Calculated properties

- GeSi2As3 (C2/m): rev-vdW-DF2 density 4.22 g/cm3, E_hull (compound itself excluded from the hull) -1 meV per atom
- tetragonal MoNTa (P4/nmm, #129): DFT-PBEsol computed bandgap 0.00 eV
- monoclinic NbO₂₀Ta₃V₄ (Pm, #6): DFT (r2SCAN) cell volume per atom 16.4 Å^3/atom
- orthorhombic InN₄PZn₂ (Pmn2₁, #31): r2SCAN+rVV10 net magnetic moment μ 0.00 μB/atom
- orthorhombic CaGe (Cmcm, #63): derived from r2SCAN and from the RPA on formation and cohesion (on r2SCAN's orbitals) random-phase approximation energy of formation relative to the DFT value 0.11 eV per atom
- rhombohedral AgF₅Li₄ (R3̄m, #166): DFT (r2SCAN) bulk modulus B_0 78 GPa
- monoclinic BiNaO₂ (C2/c, #15): hybrid DFT (HSE06) computed E_g (direct) 2.00 eV, computed band gap in the presence of spin-orbit coupling 2.04 eV
- orthorhombic BO₃Y (Pnma, #62): hybrid DFT (HSE06) cell volume per atom 10.7 Å^3/atom; vs experiment: BO3Y (Cmcm): volume = 10.89 Å³/atom (diffraction)
- hexagonal BCaNi₄ (P6/mmm, #191): DFT (r2SCAN) bulk modulus B_0 151 GPa
- orthorhombic BaPt₂Si₂ (Fddd, #70): DFT (r2SCAN) net magnetic moment μ 0.00 μB/atom